GaAlN2 (P-4m2) (at 5 GPa) was studied in r2SCAN, where its calculated smallest direct gap equals 3.413 eV. Within PBE0, zincblende zinc sulfide (F-43m, no. 216) is found to have a calculated smallest direct gap of 4.072 eV. Measurements on it find a band gap of 3.8 eV (cubic, single crystal). Within DD-RSH-CAM, Sr2ThLi2Se5 (C2/m) is found to have a calculated smallest direct gap of 2.765 eV. Within HSE12s, Cu2ZnSiS4 (Pc) is found to have a calculated smallest direct gap of 3.364 eV. As measured, Cu2ZnSiS4 (wurtz-stannite, Pmn21) has a smallest direct gap of 3.32 eV (300 K). zincblende magnesium selenide ((111) plane strained biaxially by +2.4%, remaining dimensions unchanged) was studied in DD-RSH-CAM, where its calculated smallest direct gap equals 3.958 eV. When unstrained MgSe (zinc blende, F-43m) is measured, the band gap is 4.05 eV (300 K). HfSi2C3 (P3m1) was studied in PBEsol, where its calculated smallest direct gap equals 1.074 eV. orthorhombic Cs2 P2 Si1 (Ibam, no. 72) was studied in HSE06, where its calculated smallest direct gap equals 2.451 eV. RbK2LaBr6 (R3) (-0.5% biaxial strain in the (0001) plane) was studied in LDA, where its calculated smallest direct gap equals 4.296 eV. Within HSE06, LuInSe2 (R3m) (-1% biaxial strain in the (0001) plane) is found to have a calculated smallest direct gap of 2.328 eV, an energy relative to the unstrained cell of 1.407 meV/atom and a mean in-plane stress, positive in tension of -0.820 GPa. Within PBEsol, monoclinic Br4 Cs1 K2 Rb1 (P2/m, no. 10) is found to have a calculated smallest direct gap of 4.230 eV. monoclinic lithium peroxide (LiO) (C2/m, no. 12) (under 1.5 GPa pressure) was studied in DD-r2SCANH, where its calculated smallest direct gap equals 7.363 eV. When LiO (P63/mmc) at ambient pressure is measured, the optical gap is 3.0 eV (powder, 295 K, UV/Vis diffuse reflectance). orthorhombic Cd1 Mg2 O4 Zn1 (Pmmm, no. 47) was studied in RS-DDH, where its calculated smallest direct gap equals 3.365 eV. Within M06-SX, monoclinic Ag2 Cd1 Ge1 Se2 Te2 (C2, no. 5) (-0.5% uniaxial strain parallel to [010]) is found to have a calculated smallest direct gap of 0.857 eV. hexagonal lanthanum oxide (applied [0001]–[11-20] shear of +2.4%) was studied in GW (G0W0 from r2SCAN), where its calculated smallest direct gap equals 5.832 eV. Experiment gives La2O3 (C-form, Ia-3) an optical gap of 5.6 eV (film, onset of strong absorption, UV absorption edge). SrAl2O4 (Pnma) was studied in DD-r2SCANH, where its calculated smallest direct gap equals 7.839 eV. When SrAl2O4 (P21) is measured, the band gap is 6.5 eV. Within mBEEF, ZnSnN2 (R-3m) is found to have a calculated smallest direct gap of 1.245 eV. Within r2SCAN, Ge2BiSbSe5 (Cm) is found to have a calculated smallest direct gap of 0.395 eV. Within HSE06, trigonal Cd1 O6 Ti1 W1 (P312, no. 149) is found to have a calculated smallest direct gap of 4.261 eV. Within HSE06, AgGa3As2Se2 (P-4m2) is found to have a calculated smallest direct gap of 1.030 eV. Within HSE06, orthorhombic barium titanium sulfide (BaTiS3) (Cmmm, no. 65) (lattice parameters set to BaHfS3 values) is found to have a calculated smallest direct gap of 0.809 eV. Experimentally, unstrained BaTiS3 (quasi-1D hexagonal, P63cm) has a band gap of 0.35 eV (polarised infrared transmission). cubic magnesium polonide (MgPo) (F-43m, no. 216) was studied in r2SCAN, where its calculated smallest direct gap equals 1.745 eV. BSe (R-3m) (at 1.5 GPa) was studied in rev-vdW-DF2, where its calculated smallest direct gap equals 2.871 eV. Within HSE06, tetragonal Pb1 S4 Si1 (I-4, no. 82) is found to have a calculated smallest direct gap of 2.257 eV and a hole mass (harmonic mean over directions) of 0.826 m_e. Within HSE06, Sc3Al2N5 (R-3m) is found to have a calculated smallest direct gap of 2.730 eV. orthorhombic Cu2 Se2 Si1 Te1 (Imm2, no. 44) (lattice parameters set to Cu2GeSe2Te values) was studied in HSE06, where its calculated smallest direct gap equals 1.036 eV. Within r2SCAN50, cubic CdO2 (Pa-3) is found to have a calculated smallest direct gap of 6.718 eV. Within mBJ, half-Heusler lithium zinc phosphide (-2% (111) biaxial strain) is found to have a calculated smallest direct gap of 2.790 eV. tetragonal ordered Mg0.5Zn0.5O (I4_1/amd, no. 141) (-1.6% uniaxial strain parallel to [001]) was studied in HSE06, where its calculated smallest direct gap equals 4.939 eV. Experimentally, Mg0.5Zn0.5O (alloy, P63mc) has a band gap of 4.5 eV (film). rhombohedral Mg1 S1 Se1 Zn1 (R3m, no. 160) was studied in SCAN, where its calculated smallest direct gap equals 2.463 eV. rhombohedral boron nitride was studied in sX-LDA, where its calculated smallest direct gap equals 5.885 eV. When BN (hexagonal (layered), P63/mmc) is measured, the smallest direct gap is 6.42 eV (film, 300 K, photocurrent excitation spectroscopy). Sn2TaNbO7 (Cm) (+3% uniaxial strain along [001], other dimensions held) was studied in HSE06, where its calculated smallest direct gap equals 2.901 eV. Within PBEsol, trigonal Cd3 Mg3 Se2 Te4 (P3m1, no. 156) (+0.5% (0001) biaxial strain) is found to have a calculated smallest direct gap of 0.925 eV.